Computed values

| Formula | Space group | System | Functional | Remark | Result | experimental value |
|---|---|---|---|---|---|---|
| Re2O4Cl5 | P1 | - | rev-vdW-DF2 | - | net magnetization 0.1 μB per atom | - |
| Ru7Ir3 | P-6m2 | - | GGA-PBEsol | - | electronic density of states near the Fermi level (within about 0.2 eV) 0.843 states/eV per atom | - |
| hexagonal tungsten disulfide | P6<sub>3</sub>/mmc, #194 | shear strain of +1.5% between the [11-20] and [0001] directions | PET-OMat-S+D3(BJ) (machine-learned potential) | - | E<sub>strain</sub> 0.175 meV per atom; shearing stress 0.201 GPa | - |
| hexagonal HgCaOS | P6<sub>3</sub>mc, #186 | - | SevenNet-0 (machine-learned potential) | - | Voigt–Reuss–Hill shear modulus 28.06 GPa; modulus of elasticity (Hill average) 74.04 GPa; single-crystal elastic constant C11 103.1 GPa; single-crystal elastic constant C12 50.83 GPa; single-crystal elastic constant C13 46.68 GPa; single-crystal elastic constant C33 120.7 GPa | - |
| zincblende molybdenum mononitride | - | - | LDA | - | electronic density of states near the Fermi level (within about 0.2 eV) 1.007 states/eV per atom; average v<sub>F</sub> 3.974 10⁵ m/s | - |
| orthorhombic Pb<sub>3</sub>S<sub>2</sub>Se | Immm, #71 | - | GGA-PBEsol | - | first-shell Pb bond distance (max.) 3.039 Å | - |
| GeBiTe2 | C2/m | - | GGA-PBEsol | - | electronic density of states near the Fermi level (within about 0.4 eV) 0.458 states/eV per atom; energy relative to the ordered R-3m structure 23.84 meV per atom | - |
| tetragonal IrCuBaAs<sub>2</sub> | I-4m2, #119 | - | SevenNet-l3i5 (machine-learned potential) | - | E<sub>f</sub> -0.6 eV/atom | - |
| cubic ordered Ba<sub>0.5</sub>Ca<sub>0.5</sub>ZrO<sub>3</sub> | Fm-3m, #225 | - | GGA-PBEsol | - | E<sub>f</sub> -3.3 eV/atom | - |
| CaSrRu2O6 | Imm2 | - | SevenNet-l3i5 (machine-learned potential) | - | E<sub>f</sub> -1.8 eV/atom | - |
| BiVAl2O6 | R3 | - | PET-OMat-S (machine-learned potential) | - | B<sub>0</sub> 164 GPa | - |
| trigonal ordered MoS<sub>0.5</sub>SeTe<sub>0.5</sub> | P3m1, #156 | - | LDA | - | calculated band gap E<sub>g</sub> 0.3 eV | - |
| cubic PtCo | Pm-3m, #221 | - | GGA-PBE | - | E<sub>f</sub> 0.1 eV/atom | PtCo (P4/mmm): formation enthalpy -25 kJ/mol (thermochemical compilation) |
| zinc oxide | - | -2.4% (0001) biaxial strain, out-of-plane dimension fixed | GGA-PBEsol | - | lowest Γ-point phonon frequency excluding acoustic modes (imaginary reported as negative) 77.66 1/cm | - |
| Al4ZrC4 | P-3m1 | -2% uniaxial strain along [1-100] | r²SCAN | - | electronic density of states near the Fermi level (within about 0.4 eV) 0.103 states/eV per atom; E<sub>strain</sub> 4.832 meV per atom; uniaxial stress σ (positive in tension) -6.645 GPa | - |
| orthorhombic Al<sub>8</sub>Cu<sub>2</sub>PtAg | C222, #21 | - | MACE-MPA-0 (machine-learned potential) | - | lowest Γ-point phonon frequency excluding acoustic modes (imaginary reported as negative) 56.82 1/cm | - |
| KNaFe2F7 | Imm2 | - | PBE+U | - | calculated E<sub>CBM</sub> − E<sub>VBM</sub> over the mesh k-points only (may exceed the true E<sub>g</sub>, taken as 0 if below 0.1 eV) 1.87 eV | - |
| SbFeSe3 | R3 | -1.6% uniaxial strain along [11-20] | GGA-PBEsol | - | largest on-site spin moment 2.639 μ_B; E<sub>strain</sub> 0.834 meV per atom; uniaxial stress σ (positive in tension) -0.732 GPa | - |
| HfZrGe2O8 | C222 | - | r²SCAN | - | calculated band gap E<sub>g</sub> 3.3 eV | - |
| rhombohedral PbMgRh<sub>2</sub>Li<sub>4</sub> | R3m, #160 | - | GGA-PBEsol | - | density 6.320 g cm⁻³; mean NN distance 2.677 Å; lattice constant a 4.429 Å; c-axis lattice parameter 21.58 Å; average Mg-site bond length (8 nearest neighbors) 2.695 Å | - |
| orthorhombic ordered Sn<sub>0.5</sub>Ge<sub>0.5</sub>S | Pmn2<sub>1</sub>, #31 | - | rVV10 | - | B<sub>0</sub> 31 GPa | - |
| orthorhombic Zr<sub>2</sub>HfPb<sub>3</sub>S<sub>9</sub> | Cmmm, #65 | - | PET-MAD-S 1.6 (machine-learned potential) | without LO-TO splitting | top zone-centre optical mode 475 1/cm | - |
| rhombohedral GaBAs<sub>2</sub> | R3m, #160 | - | GGA-PBE | without LO-TO splitting | top zone-centre optical mode 626 1/cm | - |
| monoclinic VTiO<sub>4</sub> | P2<sub>1</sub>/c, #14 | biaxially strained by +1.5% in the (001) plane | LDA | - | lattice constant a 5.434 Å; lattice parameter b 4.596 Å; c-axis lattice parameter 5.311 Å; density 4.536 g cm⁻³; mean NN distance 1.893 Å; minimum first-shell coordination distance d<sub>min</sub> of O 1.885 Å | - |
| vacancy-ordered double perovskite cesium hexachlorostannate | - | - | GGA-PBEsol | - | atomic volume 31 Å3/atom | volume 30.77 Å³/atom (diffraction) |
| ZrMoO5 | Pm | - | PET-MAD-S 1.6 (machine-learned potential) | without LO-TO splitting | top zone-centre optical mode 890 1/cm | - |
| andalusite (Al<sub>2</sub>SiO<sub>5</sub>) | - | - | HSE06@PBE | - | calculated band gap E<sub>g</sub> 6.7 eV | band gap 9.2 eV (andalusite, 300 K, normal-incidence specular reflectance) |
| ZrFeSi | Pnma | - | GGA-PBE | - | E<sub>f</sub> -0.8 eV/atom | - |
| monoclinic WHfO<sub>5</sub> | Pm, #6 | - | PET-OMat-S (machine-learned potential) | - | atomic volume 14 Å3/atom | - |
| tin monoxide | - | nanosheet, -0.8% in-plane biaxial strain | GLLB-SC | - | calculated band gap E<sub>g</sub> 4.1 eV | - |
| MoSnS<sub>4</sub> | - | nanosheet | RPBE | - | work function 5.9 eV | - |
| hexagonal gadolinium oxide | - | +1% (0001) biaxial strain, out-of-plane dimension fixed | GGA-PBEsol | - | mean NN distance 2.317 Å; minimum first-shell coordination distance d<sub>min</sub> of Gd 2.246 Å; first-shell Gd bond distance (max.) 2.602 Å | - |